PET-OMAD-S (machine-learned potential) run on WB2 in Pmmn (remark: without LO-TO splitting) finished: maximum zone-center phonon frequency (no LO-TO splitting) = 746 1/cm
DFT (PBEsol) run on TiSiO4 in I-4m2 finished: C33 = 312.6 GPa, C44 = 87.81 GPa, isotropic Poisson ratio (VRH) = 0.310, speed of sound (longitudinal, polycrystalline) = 9.464 km/s, polycrystalline transverse sound velocity = 4.963 km/s, elastic Debye temperature θD = 767.3 K
PET-OMat-S (machine-learned potential) run on GeSi5C6 in P3m1 finished: mean atomic volume = 10.8 A^3/atom
DFT (PBEsol) run on ordered Sr0.5Ca0.5SO4 in R-3 finished: static εr = 10.7
r2SCAN+rVV10 run on KHO in Cmc2_1 finished: mean atomic volume = 13.2 A^3/atom; vs experiment: KHO (P21/c): volume = 14.04 Å³/atom (diffraction)
hybrid DFT (HSE06) run on ordered AlP0.6Sb0.4 in I-4m2 finished: computed minimum direct energy gap = 1.372 eV
PBEsol+DMFT run on MgTiZn in P4/nmm, on the lattice of MgHfZn finished: largest persistent d-electron local moment in the paramagnet = 0.284 μ_B, maximum equal-time d-shell moment = 1.740 μ_B, quasiparticle mass renormalisation = 1.239
GFN1-xTB (tight binding) run on ordered CGe0.5Si0.5 in P3m1 finished: mean atomic volume = 12.6 A^3/atom
DFT (LDA) run on Cs6OTe2 in Fm-3m finished: mh* (harmonic average over directions) = 0.464 mₑ
SOGGA11-X run on Ba2InO3Br in P4/nmm, +2% biaxial strain in the (001) plane finished: computed VBM–CBM gap = 5.15 eV
SOGGA run on ordered SrCaMgSb0.5As0.5P in Cm finished: alloy formation enthalpy from the Cm parent compounds Sr2Ca2Mg2AsP3 and Sr2Ca2Mg2Sb3As = 11.93 meV atom⁻¹
DFT (r2SCAN) run on ScIn2S4 in Imma finished: density of states within about 0.4 eV of the Fermi energy = 0.404 states/eV per atom
PBEsol+DMFT run on CaNi3Al2 in P6/mmm, P = 8 GPa finished: largest persistent d-electron local moment in the paramagnet = 0.000 μ_B, maximum equal-time d-shell moment = 0.932 μ_B, quasiparticle mass renormalisation = 1.142
hybrid DFT (HSE06) run on Ti2ZrVGe2 in P-4m2 finished: enthalpy of formation = -0.53 eV atom⁻¹
PET-MAD-S 1.6 (machine-learned potential) run on CdHgZnSe3 in P3m1 (remark: without LO-TO splitting) finished: maximum zone-center phonon frequency (no LO-TO splitting) = 214 1/cm
DFT (PBEsol) run on GaAlS3 in R3c finished: mh* (harmonic average over directions) = 0.603 mₑ, isotropic shear modulus μ (Hill approximation) = 44.63 GPa, VRH-averaged elastic modulus E = 116.4 GPa, C11 = 170.9 GPa, C12 = 77.43 GPa